DFT results

Task: estimate the vdW-DF-cx result for an isolated sheet of WSSe in R3m, rhombohedral (2 layers) (remark: doubtful).
Answer: electron affinity χ 3.4 eV

Task: estimate the r2SCAN+D3(BJ)-ATM result for ordered Hf₀.₅Ti₀.₅Ge₀.₅Si₁.₅ in C2, monoclinic.
Answer: E_f -0.5 eV per atom

Task: estimate the PET-OMAD-S (machine-learned potential) result for a (001) slab of α-Sn (5.0 Å film, hydrogen-capped).
Answer: excess energy per unit surface area vs. the bulk and free H₂ molecules 0.629 J/m²

Task: estimate the PBEsol result for Sb substituting for S (next to 3 Mg and 1 Zn) in Mg2CdZnS4 in Pm (1 in 16).
Answer: calculated largest spacing between adjacent energy levels near the Fermi level 0.923 eV and calculated energy gap between occupied and unoccupied states 0.000 eV

Task: estimate the PBE result for a Br_S center in greenockite (CdS) (1 in 18) (remark: doubtful).
Answer: ΔE_sub 0.6 eV

Q: What does PBEsol give for a (001) slab of MoCrSi₂ in P2₁, monoclinic (4.7 Å film)?
A: The surface energy σ is 2.4 J/m².

Task: estimate the HSE06@PBE result for a (001) slab of scheelite-type NaReO₄ (11.5 Å film).
Answer: electron affinity χ 4.1 eV

Task: estimate the PBEsol result for a S_Se (q = 0) center in a sheet of HfSSe (36-atom cell).
Answer: valence band maximum below the vacuum level 5.8 eV

Task: estimate the PBEsol result for a V_W (q = 0) center in W₂MoSi₆ in Fmmm, orthorhombic (27-atom cell).
Answer: electronic DOS in a window of about ±0.4 eV centered on the Fermi energy 0.160 states/eV per atom

Task: estimate the PBE+D3(BJ) result for a Ti_Zr center in ZrMoS₄ in P-6m2, hexagonal (1 in 4).
Answer: a 3.307 Å, unit-cell edge length c 11.99 Å, mean dopant–neighbour distance over the 6 closest atoms 2.427 Å and lattice volume change on a per-atom basis -1.998 %

Task: estimate the PBEsol result for a (11-20) slab of ordered In₀.₅Ga₀.₅As₀.₅Sb₀.₅ in P3m1, trigonal (8.6 Å film).
Answer: electron affinity χ 3.9 eV

Task: estimate the vdW-DF2 result for a (010) slab of TaVO₅ in P2₁/m, monoclinic (3.7 Å film).
Answer: electron affinity χ 5.2 eV

Task: estimate the PBEsol result for a (100) slab of ordered W₀.₅Mo₀.₅ in Cmmm, orthorhombic (9.4 Å film).
Answer: mean distance to the closest neighbouring atom 2.641 Å, film thickness measured between the outermost atomic centers 7.586 Å and shortest interatomic distance 2.607 Å

Task: estimate the HSE06 result for a (10-10) slab of wurtzite CdTe (12.1 Å film).
Answer: calculated smallest valence-to-conduction band gap at the same k-point 1.968 eV
As measured, CdTe (P63mc) has a band gap of 1.47 eV (film, UV-Vis absorption).

Task: estimate the PBE result for NaCu4Sb2 in R-3m.
Answer: E_f -0.1 eV per atom

Task: estimate the HSE06 result for an isolated sheet of ordered GeS₀.₅Se₀.₅.
Answer: valence band maximum below the vacuum level 4.9 eV